Calculated properties

When LiAuF4 (C2/c) is measured, the volume is 12.22 Å³/atom (diffraction). Within SevenNet-l3i5 (machine-learned potential), LiAuF4 in I4/mcm is found to have an atomic volume of 12.6 A^3/atom. Within DFT (PBEsol), Zn5S4Te in I-4m2 is found to have an atomic volume of 20.8 A^3/atom. Within MACE-MPA-0 (machine-learned potential), orthorhombic bismuth metasilicate in Cmc21 is found to have an atomic volume of 14.6 A^3/atom. Mo2Al in P-3m1 was studied in GAM, where its atomic volume equals 15.3 A^3/atom. Within MACE-MPA-0 (machine-learned potential), Pb4SnTe5 in R-3m (biaxially strained by -1% in the (0001) plane) is found to have an atomic volume of 34.6 A^3/atom. Within PET-OMAD-S (machine-learned potential), Mg4GeSe3S2 in Cm is found to have an atomic volume of 19.4 A^3/atom. Pd3Ag in R-3m was studied in DFT (PBEsol), where its atomic volume equals 15.0 A^3/atom. Within HISS, RuAl2 in Fddd (-0.75% uniaxial strain along [010]) is found to have an atomic volume of 13.4 A^3/atom. Mg2CdZnO4 in R-3m was studied in N12, where its atomic volume equals 10.1 A^3/atom. Within rVV10, Sn3Se4Te2 in P-3m1 is found to have an atomic volume of 28.7 A^3/atom. Within DFT (PBEsol), Nb2Ta2CN3 in P3m1 is found to have an atomic volume of 10.8 A^3/atom. PNO in Cc was studied in PBEsol+D3(BJ), where its atomic volume equals 11.8 A^3/atom. CsAuZnTe2 in Cmme was studied in LDA+U, where its atomic volume equals 31.6 A^3/atom. Within DFT (r2SCAN), Ga5AlN4As2 in P3m1 is found to have an atomic volume of 15.2 A^3/atom. Within optB86b-vdW, Ti2SbP in P63/mmc is found to have an atomic volume of 17.9 A^3/atom. In the lab, Fe3O4 (Fd-3m) shows a volume of 10.57 Å³/atom (diffraction). Within DFT (PBEsol), iron(II,III) oxide (Fe3O4) in Fd-3m (remark: doubtful: the run may have ended in a false, metastable or unconverged electronic or spin state) is found to have an atomic volume of 9.3 A^3/atom.